DFT results

* Mo: r2SCAN with the RPA's correction mean energy of a set of vacancies with the RPA's correction 3.29 eV
* CrLuO4 in I4_1/amd, #141: r2SCAN+U volume 12.6 Å³/atom; vs experiment: volume 12.71 Å³/atom (diffraction)
* AgGeSiP3 in Cm, (001) surface: r2SCAN adsorption energy of whole NH3 in r2SCAN -0.76 eV
* MgBaO2 in P3_121, #152: a fit to the RPA's screening (on r2SCAN's bands) inverse range of the screening 1.31 Å⁻¹
* La2CaS4 in I-42d, #122: r2SCAN volume 23.6 Å³/atom
* Mo3Se3Br in R-3, #148: r2SCAN bulk modulus 39 GPa
* (112) V3B4 surface in Immm, #71: the study of adsorption in HSE06 (starting from r2SCAN's structures) adsorption energy of O by HSE06 -1.257 eV
* Nb5C4 in C2/m: r2SCAN density 7.66 g/cm³, cohesive energy 7.63 eV/atom, states at Fermi level 0.30 per eV per atom